{"formula": "SrPbO₃ (strontium plumbate)", "sg": "Imma, No. 74", "xc": "r²SCAN+rVV10", "cell volume per atom [Å3/atom]": 15, "experimental value": "SrPbO3 (Pnma): volume = 14.54 Å³/atom (diffraction)"}
{"formula": "Ag2ZnGeTeS3", "sg": "Cm", "xc": "r²SCAN+rVV10", "D_calc [g/cm^3]": 5.22, "ΔE vs. competing phases [meV/atom]": 70, "cohesive energy per atom [eV atom⁻¹]": 3.33}